Computed values

With r2SCAN+D3(BJ), we obtain for Sn5S2Se4Te4 [P3m1] a density of states within about 0.4 eV of the Fermi energy of 0.223 states/eV per atom.
With r2SCAN meta-GGA, we obtain for Rh6CoNiAl8 [I4/mmm] (+3% biaxial strain in the (001) plane) a (001) out-of-plane strain of -1.998 %.
Calculations on Li2MgCdSb2 [P-4m2] with sX-LDA yield an effective mass of electrons of 0.13 m_0.
Calculations on Ca6SbP5 [P31m] with HSE06 hybrid DFT yield a lattice parameter along the a axis of 7.802 Å, a unit-cell parameter c of 5.827 Å, a crystal density of 2.795 g/cc and a mean nearest-neighbour (NN) spacing of 2.666 Å.
Calculations on L10 AuCu [P4/mmm] (+1.6% uniaxial strain along [110], other dimensions held) with HSEsol yield a calculated bandgap energy of 0.00 eV.
With rigid-ion Morse (force field), we obtain for post-perovskite MgGeO3 [Cmcm] a volume per atom of 9.4 Å³ per atom. In experiments on MgGeO3 (C2/c), the volume is 10.88 Å³/atom (293 K, diffraction).
With optPBE-vdW, we obtain for RuCu3Al3 [R3m] a density of states within about 0.2 eV of the Fermi energy of 0.549 states/eV per atom.
Calculations on CsCl-type SrTe [Pm-3m] with HSE06 hybrid DFT yield an effective mass of electrons of 0.35 m_0.
With OFR2, we obtain for InGaAl2Sb4 [P222] a volume per atom of 23.9 Å³ per atom.
Calculations on MnIrCoSn [F-43m] with MACE-MPA-0 (machine-learned potential) yield an incompressibility of 188 GPa.
Calculations on Ag2PdF3Br [Amm2] with DFT-LDA (remark: doubtful: it includes the strain energy of another functional's geometry) yield a ΔEf of -0.92 eV atom⁻¹.
With r2SCAN meta-GGA, we obtain for HfSnPt2S8 [P2/m] (-2% (001) biaxial strain) a calculated direct gap Eg,dir of 1.392 eV.